{"formula": "Ba2PbSe4", "sg": "No. 139", "xc": "r2SCAN", "density [g cm⁻³]": 5.553, "mean NN distance [Å]": 2.858, "a-axis length [Å]": 5.399, "lattice constant c [Å]": 16.37, "Pb-site bond length averaged over the 6 nearest neighbours [Å]": 2.727}
{"formula": "Ba5Sb2OSe", "sg": "P4/mmm", "xc": "HSE06", "calculated band gap [eV]": 1.2}
{"formula": "Lu2S3", "sg": "R-3m", "xc": "r²SCAN+D3(BJ)", "photon energy at which the absorption coefficient reaches 10 μm⁻¹ [eV]": 3.307, "optical reflectance for 589 nm light [%]": 19.91, "refractive index at a wavelength of 589 nm": 2.611, "absorption index k at 589 nm": 0.000, "refractive index at a wavelength of 193 nm": 2.190, "absorption index k at 193 nm": 1.512}
{"formula": "Rb2Sn2SbBi", "sg": "No. 156", "xc": "r2SCAN", "elastic modulus C33 [GPa]": 33.61, "elastic modulus C44 [GPa]": 13.92, "Poisson's ratio from the Hill-averaged bulk and shear moduli": 0.255, "vL (polycrystal) [km/s]": 2.809, "isotropic aggregate VS [km/s]": 1.612, "ΘD (elastic) [K]": 155.6}
{"formula": "ordered AgInS0.5Te1.5", "sg": "No. 5", "case": "at a pressure of 1.5 GPa", "xc": "HSE06", "maximum first-shell bond length around silver [Å]": 2.806, "volume change [%]": -3.214}
{"formula": "ordered PtTe0.5Se0.5", "sg": "No. 123", "xc": "HSE06", "electronic density of states near the Fermi level (within about 0.2 eV) [states/eV per atom]": 0.372, "mean carrier speed at the Fermi energy [10⁵ m/s]": 14.21}
{"formula": "Mn5Mo2", "sg": "No. 139", "xc": "PBEsol", "remark": "doubtful", "elastic modulus C13 [GPa]": 154.1, "elastic modulus C33 [GPa]": 340.5, "elastic modulus C44 [GPa]": 96.61, "highest spin magnetic moment among all atomic sites [μ_B]": 2.393, "Poisson's ratio from the Hill-averaged bulk and shear moduli": 0.295, "vL (polycrystal) [km/s]": 5.299}
{"formula": "HfSi3O8", "sg": "No. 12", "xc": "revTPSS", "electron band mass [m₀]": 0.90}
{"formula": "PdS6Br2", "sg": "No. 2", "case": "+0.5% axial strain in the [001] direction", "xc": "HSE06", "calculated band gap [eV]": 2.0}
{"formula": "Cs4Na2SbP", "sg": "P-6m2", "xc": "N12", "calculated direct gap Eg,dir [eV]": 0.330}
{"formula": "Cd3PtGa3Ge2", "sg": "P-62m", "case": "at 3 GPa", "xc": "MS-B86bl", "remark": "doubtful", "electronic density of states near the Fermi level (within about 0.2 eV) [states/eV per atom]": 0.415}
{"formula": "Au2CuPd7Sn2", "sg": "Cm", "xc": "HSE06", "electronic density of states near the Fermi level (within about 0.4 eV) [states/eV per atom]": 0.312}
{"formula": "TiRuCN", "sg": "No. 160", "xc": "SevenNet-0 (machine-learned potential)", "minimum optical phonon frequency ω_min at the Γ point (imaginary modes negative) [cm^-1]": 40.18}
{"formula": "HfSnS4", "sg": "No. 164", "xc": "LDA", "hole effective mass (harmonic mean over directions) [m₀]": 1.004}
{"formula": "Co8Mn3FeGa4", "sg": "No. 221", "xc": "LDA", "magnetization M [μ_B/atom]": 1.1}
{"formula": "C6H9N3Se2", "sg": "P21", "xc": "rVV10", "formation energy [eV per atom]": 0.0}
{"formula": "La2Cr2CSi2", "sg": "I4/mmm", "case": "at 6 GPa", "xc": "HSE06", "calculated band gap [eV]": 0.0}
{"formula": "Li4TiS4", "sg": "I-42m", "xc": "HSE06", "formation energy [eV per atom]": -1.4}
{"formula": "V5CuFe4", "sg": "P4/mmm", "xc": "r2SCAN", "remark": "doubtful: it relaxed to a cell whose proportions differ from the given one's by over 8%", "vL (polycrystal) [km/s]": 5.782, "isotropic aggregate VS [km/s]": 3.564, "ΘD (elastic) [K]": 499.0}
{"formula": "KLiTlP", "sg": "No. 160", "xc": "PBEsol", "volume [Å3/atom]": 26}
{"formula": "TaNb6WC4", "sg": "P3m1", "case": "-0.5% biaxial strain in the (0001) plane", "xc": "r2SCAN", "electronic density of states near the Fermi level (within about 0.4 eV) [states/eV per atom]": 0.378, "energy relative to the unstrained structure [meV atom⁻¹]": 1.127, "direction-averaged in-plane stress σip (positive for tension) [GPa]": -2.677}
{"formula": "C8H2F4O4", "sg": "No. 12", "case": "at a pressure of 4.5 GPa", "xc": "HSEsol", "calculated direct gap Eg,dir [eV]": 5.256}
{"formula": "Zr8SiC3", "sg": "R-3m", "xc": "r²SCAN+rVV10", "volume [Å3/atom]": 19}
{"formula": "NaTiHfTe4", "sg": "No. 8", "xc": "HSE06", "electronic density of states near the Fermi level (within about 0.2 eV) [states/eV per atom]": 0.455}
{"formula": "Mg4IrPtIn2", "sg": "P-6m2", "xc": "PBEsol", "volume [Å3/atom]": 19}
{"formula": "Ti2InN MAX phase", "case": "(10-10) biaxial strain, ε = +1.6%", "xc": "PBEsol", "volume [Å3/atom]": 14}
{"formula": "Rh2CoGe", "sg": "No. 139", "xc": "PET-OMat-S (machine-learned potential)", "minimum optical phonon frequency ω_min at the Γ point (imaginary modes negative) [cm^-1]": 105.3}
{"formula": "S", "sg": "No. 154", "case": "+1.5% axial strain in the [0001] direction", "xc": "r²SCAN+D3(BJ)", "energy relative to the unstrained structure [meV atom⁻¹]": 2.245, "uniaxial stress (tension positive) [GPa]": 2.109}
{"formula": "C5H5Cl3Ti", "sg": "No. 11", "xc": "rVV10", "remark": "doubtful", "hole effective mass (harmonic mean over directions) [m₀]": 3.971}
{"formula": "AuIn2", "sg": "I4/mcm", "xc": "TM", "electronic density of states near the Fermi level (within about 0.2 eV) [states/eV per atom]": 0.386}
{"formula": "MnGaGe", "sg": "No. 129", "case": "(001) biaxial strain, ε = +2%", "experiment": "unstrained MnGaGe (P4/nmm): net moment 0.553 μB/atom (at 4.2 K, from the saturation magnetisation)", "xc": "r2SCAN", "magnetization M [μ_B/atom]": 0.9}
{"formula": "BiAsS3", "sg": "No. 160", "xc": "r²SCAN+D4", "remark": "doubtful", "hole effective mass (harmonic mean over directions) [m₀]": 0.589}